Within DFT-PBEsol, KCuS [Pnma] (remark: without LO-TO splitting) is found to have a top zone-centre optical mode of 429 cm^-1.
In experiments on CdTe (F-43m), the highest zone-centre phonon is 141 cm⁻¹ (Raman scattering). Within DFT-r2SCAN, cinnabar-phase cadmium telluride (remark: without LO-TO splitting) is found to have a top zone-centre optical mode of 160 cm^-1.